- nickel: RPBE DOS within ~0.4 eV of EF 1.546 states/eV per atom, spin polarization near the Fermi level -70.22 %, maximum local spin moment 0.707 μB [expt.: ordered moment = 0.6 μB (for Ni, reduced to saturation at 0 K)]
- AsCCsLu2 in P4mm: PET-OMAD-S (machine-learned potential) volume per atom 31.3 Å³/atom
- SSeTi, 2D slab, two layers, turned 180°, Se over Se: LDA DOS within ~0.2 eV of EF 0.272 states/eV per atom
- CoCuGe2Mn2 in P-6m2: PBEsol DOS within ~0.4 eV of EF 0.736 states/eV per atom, spin polarization near the Fermi level -14.20 %, maximum local spin moment 2.697 μB
- tungsten sulfide selenide in P-6m2, 2 + 2 superlattice: GFN1-xTB (tight binding) volume per atom 17.9 Å³/atom
- cesium calcium tribromide in P6_3/mmc: PBE formation energy per atom -2.06 eV per atom
- SeTeW, 2D slab, two layers, parallel, Te over Se: optB88-vdW (remark: doubtful) CBM depth below vacuum 4.82 eV
- SrPbPI, sheet, two layers, parallel, Pb over I: rev-vdW-DF2 binding energy per unit area between the two layers 0.163 J/m2